First-principles data

Within r²SCAN, Cs2Ta3ReO12 [R3m] is found to have a density of 6.93 g/cm³, an energy above competing phases of 4 meV/atom and a cohesive energy of 6.41 eV/atom. Within r²SCAN+rVV10, TaWO5I [Cm] is found to have a net moment of 0.00 μB/atom. Cs2LiGaF6 [Fm-3m] was studied in r²SCAN, where its net moment equals 0.00 μB/atom. SrPd2Ge2 [I4/mmm] was studied in isotropic Eliashberg theory in PBEsol, where its superconducting temperature by isotropic Eliashberg theory equals 2.6 K. Experimentally, SrPd2Ge2 (I4/mmm) has a superconducting temperature of 3.12 K (ThCr2Si2 type, polycrystal, onset, magnetic susceptibility). Within GGA-PBEsol, Mg2PdPt4Zn3 [Pmmm] is found to have a phonon-limited resistivity at 300 K along the best direction of 2.81 μΩ cm, a ratio of the highest to the lowest resistivity by direction of 2.34, a phonon-limited resistivity at 77 K by Ziman's formula of 0.73 μΩ cm, a rise of the phonon-limited resistivity with temperature at 300 K of 0.353 % per K, a Drude lifetime of the electrons at 300 K of 31.0 fs and a plasma energy in PBEsol of 6.35 eV. Within HSE, Ra2CaBr6 [P-62m] is found to have a calculated least direct gap of 4.50 eV. Within r²SCAN, YThP2 [Pmmn] is found to have a volume of 24.1 Å³/atom. YBe3Al2 [Cmmm] was studied in r²SCAN, where its density equals 3.31 g/cm³, its energy above competing phases equals 133 meV/atom, its cohesive energy equals 3.99 eV/atom and its states at Fermi level equals 0.42 per eV per atom. Mn2AlB4 [Immm] was studied in r²SCAN, where its energy of formation equals -0.25 eV/atom. Si7AsH7 [Pm] was studied in HSE, where its calculated least direct gap equals 2.73 eV. antiperovskite Ti3TlC was studied in isotropic Eliashberg theory in PBEsol, where its superconducting temperature by isotropic Eliashberg theory equals 0.0 K. Within r²SCAN+rVV10, V2O5 [C2/m] is found to have a net moment of 0.00 μB/atom. Within r²SCAN+rVV10, TlNi2Te2 [I4/mmm] is found to have a density of 8.48 g/cm³, an energy above competing phases of 48 meV/atom, a cohesive energy of 3.62 eV/atom and a states at Fermi level of 0.53 per eV per atom. Within r²SCAN+rVV10, with polar phonons by Feynman's polaron, NaBaP [P-62m] is found to have a mass of the electrons' large polaron of 0.473 mₑ and a mass of the holes' large polaron of 0.477 mₑ. Within a calculation of effective masses (r²SCAN on HSE06's structure, without spin-orbit coupling), SnWO4 [Cc] is found to have a hole mass in the heaviest direction of 1.49 mₑ, a holes' distance to the next band at their edge of 1.78 eV, an electrons' least distance to the next band, among the states near their edge of 0.61 eV and a holes' least distance to the next band, among the states near their edge of 1.55 eV. Ag2PbO2 [C2/c] was studied in HSE06 with spin-orbit coupling, where its spin splitting at the conduction edge in HSE06 equals 0.000 meV, its band gap with spin-orbit coupling in HSE06 equals 2.17 eV, its spin splitting at the valence edge in HSE06 equals 0.000 meV, its Rashba coefficient of the conduction edge in HSE06 equals 0.00 eV Å, its Rashba coefficient of the valence edge in HSE06 equals 0.00 eV Å and its excess of the least direct gap over the band gap with spin-orbit coupling in HSE06 equals 0.39 eV. WO2F2·H2O [Pmn21] was studied in r²SCAN+rVV10, where its highest vibration at Γ, without the longitudinal shift equals 3685 cm⁻¹. Within GW (G0W0 from r²SCAN), RbKNa2Br4 [R-3m] (start: r²SCAN) is found to have a calculated band gap of 7.22 eV. Within r²SCAN, WSI [F-43m] (remark: without LO-TO splitting) is found to have a top optical phonon of 435 cm-1. Fe2O3 [P21/c] was studied in r²SCAN+U, where its volume equals 10.3 Å³/atom. Experimentally, Fe2O3 (R-3c) has a volume of 10.09 Å³/atom (diffraction). Ca2PdH5 [Cmmm] was studied in r²SCAN+rVV10, where its volume equals 10.8 Å³/atom. Within GGA-PBEsol, KBeSb [P63/mmc] is found to have a volume of 26.9 Å³/atom. Within r²SCAN+rVV10, Be(N3)Cl [Pmma] is found to have a density of 2.04 g/cm³, an energy above competing phases of 301 meV/atom and a cohesive energy of 4.36 eV/atom. Within r²SCAN, Hf2PbS [P-6m2] is found to have a net moment of 0.00 μB/atom. AgScS2 [Fd-3m] was studied in r²SCAN, where its electronic permittivity equals 8.07, its lowest optical vibration equals 21 cm⁻¹, its highest vibration at Γ, with the longitudinal shift equals 349 cm⁻¹ and its frequency of Ag in step with its own copies equals 55 cm⁻¹. Within PBEsol with the coupling to phonons, LuCuSb2 [P4/nmm] is found to have a Sommerfeld coefficient γ of 3.47 mJ/(mol K²). Within r²SCAN+rVV10, YGeI [P-3m1] is found to have a density of 5.43 g/cm³, an energy above competing phases of 85 meV/atom, a cohesive energy of 4.41 eV/atom and a states at Fermi level of 0.33 per eV per atom. Ce2RuCN2 [Immm] was studied in r²SCAN, where its energy of formation equals -1.00 eV/atom. NaAlF4 [Cmcm] was studied in HSE06, on the structure from r²SCAN+rVV10, of the electrons alone, at long wavelengths, where its refractive index in HSE06 equals 1.344 and its birefringence in HSE06 equals 0.005. Rb3Zr4Se8 [R3m] was studied in r²SCAN+rVV10, where its ratio of the middle to the lowest plasma frequency equals 11.5. NaBi2O2Cl3 [I4/mmm] was studied in HSE, where its calculated least direct gap equals 3.08 eV. Li2La3I5 [P-3m1] was studied in r²SCAN+rVV10, where its energy of formation equals -1.29 eV/atom.